{"compound": "Ba2FePbO6", "space_group": "Fm-3m", "method": "DFT-PBEsol", "remark": "not the ground state; doubtful", "mean nearest-neighbour distance [Å]": 2.121}
{"compound": "Ti3Ir", "space_group": "Fm-3m", "expt.": "Ti3Ir (Pm-3n): band gap 0 eV (a metal, no gap)", "method": "DFT (LDA)", "remark": "not the ground state", "calculated band gap [eV]": 0.0}
{"compound": "RbCuInF₆", "space_group": "P312, #149", "method": "rSCAN", "largest atomic spin magnetic moment [Bohr magnetons]": 0.785}
{"compound": "SrCaCuO₂F₂", "space_group": "Cmcm, #63", "method": "DFT-PBEsol", "average volume per atom [A^3/atom]": 13}
{"compound": "Pd3S", "space_group": "Cmcm", "system": "+3% uniaxial strain along [100], other dimensions held", "method": "DFT-PBEsol", "calculated band gap [eV]": 0.0}
{"compound": "Au2InGaTe4", "space_group": "I-42m", "method": "DFT-HSE06", "average volume per atom [A^3/atom]": 32}
{"compound": "RbKCdO2", "space_group": "I4mm", "system": "+1.5% biaxial strain in the (001) plane", "method": "PBEsol+D3(BJ)", "hole effective mass (harmonic mean over directions) [m_0]": 1.838, "strain energy [meV/atom]": 1.456, "⟨σ_∥⟩ (tension positive) [GPa]": 0.708}
{"compound": "SnI₃", "space_group": "R3̄, #148", "method": "rSCAN", "calculated band gap [eV]": 2.1}
{"compound": "K₄Cu₂AsSb", "space_group": "Amm2, #38", "method": "PET-OMAD-S (machine-learned potential)", "average volume per atom [A^3/atom]": 29}
{"compound": "CoPdPt₆Ni₆", "space_group": "Cm, #8", "method": "MACE-MPA-0 (machine-learned potential)", "remark": "without LO-TO splitting", "highest-frequency Γ mode without LO–TO splitting [cm-1]": 263}
{"compound": "C24H15F6O8PSe8", "space_group": "P-1", "method": "SevenNet-l3i5+D3(BJ) (machine-learned potential)", "remark": "without LO-TO splitting", "highest-frequency Γ mode without LO–TO splitting [cm-1]": 3537}
{"compound": "BaNb2O6", "space_group": "Pmma", "method": "HSE06+BSE", "binding energy of the lowest Q = 0 exciton [eV]": 0.412, "E_opt (first bright exciton) [eV]": 3.444, "spectral reflectance at 589 nm [%]": 17.46, "RI at 589 nm": 2.436}
{"compound": "LaMnNP", "space_group": "P4/nmm", "system": "+1.5% biaxial strain in the (001) plane", "method": "DFT-PBEsol", "strain energy [meV/atom]": 5.767, "⟨σ_∥⟩ (tension positive) [GPa]": 4.069}
{"compound": "hexagonal La2O2S", "space_group": "P-3m1", "expt.": "a = 4.052, c = 6.941 Å (Ce2O2S type), density 5.77 g/cm³", "method": "DFT-r2SCAN", "a-axis lattice constant [Å]": 4.054, "cell parameter along the c axis [Å]": 6.955, "mass density [g/cm^3]": 5.734, "mean nearest-neighbour distance [Å]": 2.541, "shortest La nearest-neighbour distance [Å]": 2.415, "largest La–ligand distance in the first coordination shell [Å]": 2.426}
{"compound": "SbAl₄N₂As₃", "space_group": "I4̄m2, #119", "method": "DFT-HSE06", "enthalpy of formation [eV per atom]": -0.4}
{"compound": "Ba₂SrMnO₆", "space_group": "Fm3̄m, #225", "method": "PBEsol+DMFT", "maximum long-time d-shell magnetic moment in the paramagnetic phase [Bohr magnetons]": 1.313, "largest instantaneous d-shell magnetic moment [Bohr magnetons]": 2.163, "m*/m_band": 1.828}
{"compound": "Bi₃ScS₃Te₃", "space_group": "Pm, #6", "method": "rev-vdW-DF2", "average volume per atom [A^3/atom]": 29}
{"compound": "AgIn₂AsS₂", "space_group": "I4̄m2, #119", "method": "DFT-PBEsol", "remark": "without LO-TO splitting", "highest-frequency Γ mode without LO–TO splitting [cm-1]": 290}
{"compound": "HfTi2Zn2Al2", "space_group": "C2/m", "system": "+1.5% biaxial strain in the (001) plane", "method": "DFT-r2SCAN", "a-axis lattice constant [Å]": 8.492, "b-axis lattice constant [Å]": 5.925, "cell parameter along the c axis [Å]": 9.475, "mass density [g/cm^3]": 6.559, "mean nearest-neighbour distance [Å]": 2.657, "shortest Ti nearest-neighbour distance [Å]": 2.794}
{"compound": "Hf2CN", "space_group": "C2/m", "system": "at 4.5 GPa", "method": "DFT-PBEsol", "remark": "doubtful: two programs disagree under PBEsol", "spectral reflectance at 589 nm [%]": 36.61, "extinction coefficient k at 589 nm": 1.659, "extinction coefficient k at 193 nm": 2.013}
{"compound": "KNbO₃ (potassium metaniobate)", "space_group": "P4mm, #99", "system": "(110) biaxial strain, ε = +2%", "method": "DFT-r2SCAN", "remark": "doubtful", "hole effective mass (harmonic mean over directions) [m_0]": 1.523}
{"compound": "WNi₇", "space_group": "P6̄m2, #187", "system": "+3% [11̄00] uniaxial strain, lateral dimensions fixed", "method": "DFT-r2SCAN", "mean nearest-neighbour distance [Å]": 2.487, "shortest Ni nearest-neighbour distance [Å]": 2.466, "largest Ni–ligand distance in the first coordination shell [Å]": 2.607}
{"compound": "CsY₂TlS₄", "space_group": "P6̄m2, #187", "method": "SG4", "static relative permittivity": 15}
{"compound": "Fe₂CrCSn", "space_group": "P4/mmm, #123", "system": "(001) biaxial strain, ε = -2%", "method": "rVV10", "magnetic moment [μB per atom]": 0.6}
{"compound": "Fe5Co6Ga", "space_group": "Cmmm", "method": "PBEsol+DMFT", "maximum long-time d-shell magnetic moment in the paramagnetic phase [Bohr magnetons]": 2.434, "largest instantaneous d-shell magnetic moment [Bohr magnetons]": 2.685}
{"compound": "Zr₂Ti₂Ge₃", "space_group": "C2/m, #12", "method": "PET-OMAD-S (machine-learned potential)", "average volume per atom [A^3/atom]": 20}
{"compound": "ScNb₂O₆", "space_group": "P1̄, #2", "method": "MACE-MPA-0 (machine-learned potential)", "VRH shear modulus G [GPa]": 72.11, "Young's modulus (Voigt–Reuss–Hill average) [GPa]": 189.7, "configurational energy (P21/c ordering taken as zero) [meV/atom]": 3.506, "ν_H": 0.316, "speed of sound (longitudinal, polycrystalline) [km/s]": 7.395, "polycrystalline shear wave velocity [km/s]": 3.838}
{"compound": "Al₆AsP₅", "space_group": "Cm, #8", "system": "uniaxially strained by +1% along [001]", "method": "HSE06@PBE", "calculated band gap [eV]": 2.2}
{"compound": "In6P3AsSb2", "space_group": "P3m1", "system": "-1% uniaxial strain along [0001]", "method": "PET-OMat-S (machine-learned potential)", "average volume per atom [A^3/atom]": 30}
{"compound": "Pb5Bi2OSe", "space_group": "P4/mmm", "method": "DFT-PBEsol", "enthalpy of formation [eV per atom]": -0.3}
{"compound": "orthorhombic calcium zirconium trioxide", "space_group": "Pnma, #62", "system": "uniaxially strained by +0.8% along [010]", "expt.": "CaZrO3 (perovskite, Pnma): a = 4.02 Å (pseudocubic cell, on the paper's own axes); unstrained CaZrO3 (perovskite type, Pnma): density 4.621 g/cm³ (X-ray cell volume)", "method": "DFT-r2SCAN", "a-axis lattice constant [Å]": 5.771, "b-axis lattice constant [Å]": 8.086, "cell parameter along the c axis [Å]": 5.578, "mass density [g/cm^3]": 4.576, "mean nearest-neighbour distance [Å]": 2.149, "shortest O nearest-neighbour distance [Å]": 2.095}
{"compound": "C6H3I2NSe3", "space_group": "P-1", "method": "rVV10", "calculated band gap [eV]": 0.3}